formula & symmetry & case & observed & functional & remark & result \\
\hline
calcium metal (Ca) & P6$_{3}$/mmc & - & - & LDA & - & density of states within about 0.2 eV of the Fermi energy 1.288 states/eV per atom; ⟨v$_{F}$⟩ 2.588 10⁵ m/s \\
Ni2TeCS2 & P21 & -0.5% biaxial strain in the (001) plane & - & PET-OMat-S (machine-learned potential) & - & volume 15.6 Å³ per atom \\
RuNi & R$\bar{3}$m & +2% isotropic strain within the (0001) plane & - & LAK & - & density of states within about 0.2 eV of the Fermi energy 1.210 states/eV per atom; ⟨v$_{F}$⟩ 4.103 10⁵ m/s; energy difference ΔE with respect to the unstrained lattice 15.91 meV per atom; ⟨σ$_{∥}$⟩ (tension positive) 9.260 GPa \\
Pb2ZrNbO6 & P4mm & -1.2% biaxial strain in the (001) plane & - & r²SCAN & - & volume 14.1 Å³ per atom \\
rutile titanium(IV) oxide & - & +3.6% [110]/[001] shear strain & - & rigid-ion Morse (force field) & - & lowest q = 0 optical phonon frequency ν$_{opt}$ (minus sign if imaginary) 224.2 cm⁻¹ \\
Ba$_{2}$RuTaO$_{6}$ & P4/mmm & +2.4% isotropic strain within the (001) plane & - & SevenNet-0 (machine-learned potential) & - & volume 14.3 Å³ per atom \\
Nb$_{3}$CrN$_{4}$ & C2/m & - & - & PBEsol & not the ground state & calculated VBM–CBM gap 0.00 eV \\
W2Nb2C3 & I4/mmm & - & - & PBE & - & density of states within about 0.2 eV of the Fermi energy 0.502 states/eV per atom \\
NaCl-type silver monofluoride & - & - & - & WC & doubtful & density of states within about 0.2 eV of the Fermi energy 0.192 states/eV per atom \\
SnGeSSe & Pmc21 & +2% biaxial strain in the (001) plane, other dimensions held & - & rev-vdW-DF2 & - & hole conductivity effective mass (directional harmonic mean) 0.401 m0; energy difference ΔE with respect to the unstrained lattice 4.804 meV per atom; ⟨σ$_{∥}$⟩ (tension positive) 1.616 GPa \\
AuLi$_{2}$AsS$_{4}$ & P$\bar{4}$2m & - & - & WC & - & ΔH$_{f}$ -0.48 eV/atom \\
LuAuPF & R3m & - & - & PET-MAD-S 1.6 (machine-learned potential) & - & ΔH$_{f}$ -1.79 eV/atom \\
Sn$_{2}$HfTe$_{4}$Se$_{2}$ & - & two-dimensional structure, lattice parameters set to Sn$_{2}$GeTe$_{4}$Se$_{2}$ values & - & PBEsol & - & density of states within about 0.2 eV of the Fermi energy 0.252 states/eV per atom \\
α-aluminium & - & - & bulk modulus = 75 GPa (pure, soft) & LDA & - & bulk modulus B$_{0}$ 85 GPa \\
GaAlP2 & Pmc21 & -1.2% uniaxial strain along [001] & - & PBEsol & - & volume 20.1 Å³ per atom \\
rutile-type nickel difluoride & - & - & - & PBEsol & without LO-TO splitting & maximum zone-center phonon frequency (no LO-TO splitting) 494 cm⁻¹ \\
germanium(II) telluride (GeTe) & F$\bar{4}$3m & - & GeTe (Fm-3m): volume = 26.81 Å³/atom (diffraction) & LDA & - & volume 35.7 Å³ per atom \\
ordered NbS$_{1.5}$Se$_{0.5}$ & P3m1 & - & - & r²SCAN & doubtful: it includes the strain energy of another functional's geometry & ΔH$_{f}$ -1.15 eV/atom \\
zinc tin nitride (ZnSnN$_{2}$) & Cm & - & - & rev-vdW-DF2 & - & calculated VBM–CBM gap 0.00 eV \\
SMoO$_{6}$ & - & two-dimensional structure & - & PBE & - & density of states within about 0.2 eV of the Fermi energy 0.231 states/eV per atom \\
HfNb$_{2}$WN$_{4}$ & Pmm2 & biaxially strained by +1.5% in the (001) plane, cell otherwise fixed & - & PBEsol & - & average nearest-neighbour interatomic distance 2.187 Å; minimum distance from Nb to its nearest neighbors 2.193 Å; longest Nb bond length in the first coordination shell 2.256 Å \\
PbSrTi2O6 & Amm2 & on the lattice of BaSrTi2O6 & Pb0.5Sr0.5TiO3 (alloy): optical gap = 3.55 eV (film) & r²SCAN & - & calculated VBM–CBM gap 2.72 eV \\
Sn6PAs3 & R-3m & on the lattice of Cd6PAs3 & - & r²SCAN & - & calculated VBM–CBM gap 0.00 eV \\
ordered Sn$_{0.25}$Si$_{0.75}$O$_{2}$ & C2 & biaxially strained by -3.6% in the (001) plane, cell otherwise fixed & - & MACE-MPA-0 (machine-learned potential) & - & ⟨σ$_{∥}$⟩ (tension positive) -1.284 GPa \\